{"formula": "Sn2Si2CGe3", "sg": "Amm2", "case": "at a pressure of 2 GPa", "xc": "r2SCAN", "average DOS within approximately ±0.2 eV of the Fermi level [states/eV per atom]": 0.107}
{"formula": "Fr2NaScBr2Cl4", "sg": "I4/mmm", "xc": "r2SCAN", "mean atomic volume [Å^3/atom]": 32}
{"formula": "NbZrTi2N4", "sg": "Pmm2", "xc": "r2SCAN", "mean atomic volume [Å^3/atom]": 10}
{"formula": "Ga4NAs2P", "sg": "P3m1", "xc": "r2SCAN", "enthalpy of formation [eV per atom]": -0.3}
{"formula": "AgAuCuVTe4", "sg": "P222", "xc": "HISS", "remark": "doubtful: the k-points may have missed a band edge, or a crossing of bands", "calculated VBM–CBM gap [eV]": 1.2}
{"formula": "AlB2-type TaB2", "sg": "P6/mmm", "xc": "MS1", "average DOS within approximately ±0.2 eV of the Fermi level [states/eV per atom]": 0.329, "mean Fermi speed [10⁵ m/s]": 9.092}
{"formula": "CaCo2Si2N", "sg": "I4/mmm", "xc": "HSE06", "softest optical mode frequency at q = 0 (negative if unstable) [1/cm]": 153.0}
{"formula": "Ag2Rh3Zn", "sg": "P4/mmm", "xc": "HSE06", "remark": "doubtful", "softest optical mode frequency at q = 0 (negative if unstable) [1/cm]": 64.09}
{"formula": "La2AsSe", "sg": "P4/mmm", "xc": "LDA+SOC", "average DOS within approximately ±0.2 eV of the Fermi level [states/eV per atom]": 0.388, "mean Fermi speed [10⁵ m/s]": 6.557}
{"formula": "MgIn2Se4", "sg": "P-42m", "xc": "LDA", "enthalpy of formation [eV per atom]": -0.7}
{"formula": "Mo3N", "sg": "R-3c", "case": "constrained to the Ti3N lattice", "xc": "HSE06", "calculated VBM–CBM gap [eV]": 0.0}
{"formula": "ordered CdSiP0.5As1.5", "sg": "C2", "xc": "HISS+SOC", "mean atomic volume [Å^3/atom]": 23}
{"formula": "rhombohedral Sb2Te3", "sg": "R-3m", "case": "uniaxial strain ∥ [1-100]: +1.6%, transverse dimensions constant", "xc": "r²SCAN+D3(BJ)", "energy relative to the unstrained structure [meV/atom]": 1.956, "uniaxial stress (+ tensile, − compressive) [GPa]": 1.185}
{"formula": "YGaOSe2", "sg": "P4/nmm", "case": "constrained to the YInOSe2 lattice", "xc": "HSE06", "calculated VBM–CBM gap [eV]": 1.5}
{"formula": "MgPtGa3", "sg": "I4mm", "xc": "PBEsol", "softest optical mode frequency at q = 0 (negative if unstable) [1/cm]": 87.28}
{"formula": "L10 PtMn", "case": "(110) biaxial strain, ε = +2.25%", "expt.": "unstrained PtMn (P4/mmm): ordered moment = 4.3 μB (powder, for Mn, 295 K, neutron diffraction)", "xc": "HSEsol", "average DOS within approximately ±0.4 eV of the Fermi level [states/eV per atom]": 0.261, "ω_max(Γ) of the simulation cell [1/cm]": 232.1, "largest atomic spin magnetic moment [μB]": 4.372, "energy relative to the unstrained structure [meV/atom]": 11.11, "mean in-plane normal stress in the tension-positive convention [GPa]": 5.221}
{"formula": "CoNiAgIr", "sg": "Pmm2", "xc": "r²SCAN+SOC", "magnetic moment per atom [μB per atom]": 0.9}
{"formula": "ordered ScTiSi0.25Ge0.75", "sg": "I4mm", "xc": "LDA", "remark": "doubtful: it includes the strain energy of another functional's geometry", "ScTiSi–ScTiGe mixing energy (P4/nmm endmembers as reference) [meV/atom]": -0.206}
{"formula": "Sr2PtZn3", "sg": "R-3m", "xc": "WC", "average DOS within approximately ±0.2 eV of the Fermi level [states/eV per atom]": 0.582}
{"formula": "MgGa2TiO6", "sg": "R3", "xc": "BEEF-vdW", "mean atomic volume [Å^3/atom]": 10}
{"formula": "Gd2AsN", "sg": "P4/mmm", "xc": "r2SCAN", "magnetic moment per atom [μB per atom]": 3.5}
{"formula": "ordered Zn0.25Cd0.5Hg0.25S0.75Se0.25", "sg": "Pm", "xc": "SevenNet-l3i5 (machine-learned potential)", "mean atomic volume [Å^3/atom]": 26}
{"formula": "ordered Hf1.5Zr0.5NbN3", "sg": "P-6m2", "xc": "HSE06", "calculated VBM–CBM gap [eV]": 0.0}
{"formula": "β-cristobalite SiO2", "sg": "I-42d", "case": "(110) biaxial strain, ε = +1.5%", "xc": "HSE06", "(110) out-of-plane strain [%]": -0.322}
{"formula": "Ru4Al3Ge", "sg": "P4/mmm", "xc": "AM05", "remark": "doubtful: it includes the strain energy of another functional's geometry", "enthalpy of formation [eV per atom]": -0.6}
{"formula": "BaCa4Mg", "sg": "P4/mmm", "xc": "r2SCAN", "density ρ [g/cc]": 2.081, "⟨dNN⟩ [Å]": 3.714, "lattice parameter a [Å]": 4.029, "cell length c [Å]": 15.82, "average distance from the Ba site to its 12 nearest neighbors [Å]": 4.212}
{"formula": "CaY2Ru", "sg": "P4/mmm", "xc": "rMS-RPBEl", "enthalpy of formation [eV per atom]": -0.2}
{"formula": "Ga5AgS8", "sg": "F-43m", "xc": "HSE06", "calculated VBM–CBM gap [eV]": 1.0}
{"formula": "Fe4Al3", "sg": "I4/mmm", "case": "[001] axis strained uniaxially by +1.5%", "xc": "PET-OMat-S (machine-learned potential)", "remark": "without LO-TO splitting", "highest phonon wavenumber at q = 0 (without LO–TO splitting) [1/cm]": 360}
{"formula": "Ba2SrV2O8", "sg": "R-3m", "xc": "vdW-DF3-opt2", "calculated VBM–CBM gap [eV]": 3.7}
{"formula": "NbB4", "sg": "P63/mmc", "xc": "PBEsol", "remark": "without LO-TO splitting", "highest phonon wavenumber at q = 0 (without LO–TO splitting) [1/cm]": 921}
{"formula": "NbNiAs", "sg": "P-62m", "case": "constrained to the MoNiAs lattice", "xc": "TASK", "average DOS within approximately ±0.2 eV of the Fermi level [states/eV per atom]": 0.514}